Simulation summary

Within optB88-vdW, α-germanium monotelluride is found to have a bulk modulus of 33 GPa. In experiments on it, the bulk modulus is 38.7 GPa (rhombohedral, ceramic, 300 K, derived from ultrasonic sound velocities).
Within r2SCAN, orthorhombic V12Si3P (space group Pmmm, orthorhombic) is found to have a bulk modulus of 209 GPa.
rhombohedral Fe6Co (space group R-3m, rhombohedral) was studied in r2SCAN, where its bulk modulus equals 185 GPa.
Within r2SCAN, monoclinic FeAl2Si2 (space group C2/m, monoclinic) is found to have a bulk modulus of 138 GPa.
Within SCAN, rock-salt LiCl (space group Fm-3m) is found to have a bulk modulus of 36 GPa. In experiments on it, the bulk modulus is 35.4 GPa (4.2 K).
Within r2SCAN, C14 W2Co3Si is found to have a bulk modulus of 312 GPa.
MgCu2 (space group Fd-3m) was studied in vdW-DF3-opt2, where its bulk modulus equals 95 GPa. Measurements on MgCu2 (Fd-3m) find a bulk modulus of 87.99 GPa (298 K, adiabatic).
LaAuSb2 (space group P4/nmm) was studied in LAK, where its bulk modulus equals 60 GPa.
orthorhombic Nb4As3 (space group Cmcm, orthorhombic) was studied in r2SCAN, where its bulk modulus equals 172 GPa.
Within r2SCAN, tetragonal Fe3Al (triiron aluminide) (space group I4/mmm, tetragonal) is found to have a bulk modulus of 156 GPa. Experiment gives Fe3Al (Fm-3m) a bulk modulus of 144 GPa (single crystal, single-crystal elastic constants).
VCo7 (space group P-6m2) was studied in r2SCAN, where its bulk modulus equals 207 GPa.
Within BEEF-vdW, hcp Y (space group P63/mmc) is found to have a bulk modulus of 43 GPa. Measurements on it find a bulk modulus of 41.2 GPa (298 K).
BaAgN (space group C2/m) was studied in r2SCAN+rVV10, where its bulk modulus equals 45 GPa.
Within r2SCAN, tetragonal V7Co (space group I4/mmm, tetragonal) is found to have a bulk modulus of 189 GPa.